First-principles data

Ga1 P1 in R$\bar{3}$m | PBE | a-axis length: 3.883 Å | lattice parameter c: 19.30 Å | density ρ: 3.982 g/cm3 | average nearest-neighbor distance: 2.310 Å | mean bond length at the P site for 4-fold coordination: 2.356 Å [expt.: Ga1 P1 (F-43m): density 4.13 g/cm³ (theoretical density)]
Al1 As2 Ga1 Sc2 V2 in P2$_1$, 2:2 superlattice | PET-OMAD-S (machine-learned potential) | volume per atom: 16.2 A^3/atom
MoWS2Se2 in P-6m2, 1 + 1 superlattice | r²SCAN | calculated energy gap: 0.61 eV [expt.: MoWS2Se2 (alloy, P63/mmc): optical gap 1.74 eV (nanostructure, UV-Vis absorbance)]
Ge1 Pd1 Pt1 Si1 in P2$_1$, 2:2 superlattice | PW91 | density of states within about 0.4 eV of the Fermi energy: 0.303 states/eV per atom
MoS2, sheet, two layers, turned 180°, S over Mo | PBE+D3(BJ) | VBM depth below vacuum: 5.44 eV
LiTaNCl in P-6m2 | PW91 (remark: doubtful) | density of states within about 0.4 eV of the Fermi energy: 0.396 states/eV per atom
Ga1 S1 Sb1 Se2, 2D slab, parallel-stacked bilayer, Se on top of S | r²SCAN+rVV10 (remark: doubtful) | conduction band minimum below the vacuum level: 4.82 eV
Al2 As1 P1 in R3m, 2:2 superlattice | SevenNet-0 (machine-learned potential) | ΔE$_f$: -0.57 eV per atom
In2AlGaAs2Bi2 in Pmm2, 2 + 2 superlattice | r²SCAN | calculated energy gap: 0.00 eV
Li2Zn3Te4 in P-43m | PET-OMAD-S (machine-learned potential) | volume per atom: 26.0 A^3/atom
α-MoSi2 in I4/mmm | PBEsol | calculated energy gap: 0.00 eV
InGaSSe, sheet, two layers, turned 180°, Se over S | LDA (remark: doubtful) | VBM depth below vacuum: 5.94 eV